Simulation summary

Compound & Space group & Case & Theory & Remark & Result & observed \\
\hline
Ge2HfSnO6 & P4/m & - & PBEsol & - & average electron effective mass 0.35 m_0 & - \\
Ga5PSb4 & P4/mmm & at 4.5 GPa & r2SCAN & - & cell volume per atom 20.2 Å³/atom & - \\
Gd2SeP & R-3m, #166 & ε_biax = +1% in the (0001) plane & PBEsol & - & cell volume per atom 23.5 Å³/atom & - \\
cubic perovskite TiPbO3 & - & - & PBEsol & - & calculated bandgap 1.60 eV & - \\
HfZrS2TeSe & Pm & -3.6% biaxial strain in the (001) plane & PBE+D3(BJ) & - & longest S–X distance (X = first-shell neighbor) 2.549 Å; strain perpendicular to the (001) plane 1.638 % & - \\
TaMoO4 & P-421m & - & HSE06 & - & calculated bandgap 0.00 eV & - \\
Si2GeSn & P-4m2, #115 & - & r2SCAN & without LO-TO splitting & highest Γ-point phonon frequency 382 cm-1 & - \\
Ge2SiN4 & Fd-3m, #227 & - & MACE-MPA-0 (machine-learned potential) & - & theoretical Vickers hardness (H_v, empirical model) 29.34 GPa; polycrystalline longitudinal sound velocity 9.287 km s⁻¹; speed of sound (shear waves, polycrystal) 5.853 km s⁻¹; Debye temperature from elastic constants 902.5 K & - \\
CsNiCl3 & P63/mmc & +1.2% uniaxial strain along [0001] & r2SCANh & - & calculated bandgap 3.67 eV & unstrained CsNiCl3 (P63/mmc): optical gap = 3.51 eV (powder, diffuse reflectance) \\
CsNO & Amm2, #38 & - & LDA & - & incompressibility 35 GPa & - \\
AlIn2Sb3 & P3m1, #156 & - & r2SCAN & - & cell volume per atom 33.0 Å³/atom & - \\
SnCu2Ag & Pmn21, #31 & ε_biax = -0.5% in the (001) plane & PET-OMAD-S (machine-learned potential) & - & E(ε) − E(0) 0.332 meV atom⁻¹; average in-plane normal stress (+ tensile, − compressive) -0.696 GPa & - \\
Al10MnTa & P312, #149 & - & PET-OMat-S (machine-learned potential) & - & G_H 71.59 GPa; aggregate Young's modulus Y (VRH) 175.4 GPa; C11 186.9 GPa; C12 52.42 GPa; C13 68.96 GPa; C33 205.6 GPa & - \\
MoWTe4 & P21/m, #11 & - & PBE+D3(BJ) & - & ΔH_f -0.16 eV atom⁻¹ & - \\
In2BN3 & P3m1 & - & SCAN & - & reciprocal of the direction-averaged inverse hole effective mass 0.253 m_0 & - \\
ZrN & P63/mmc, #194 & uniaxial [0001] strain of +1% & PBEsol & - & mean transverse strain ε_trans -0.198 % & - \\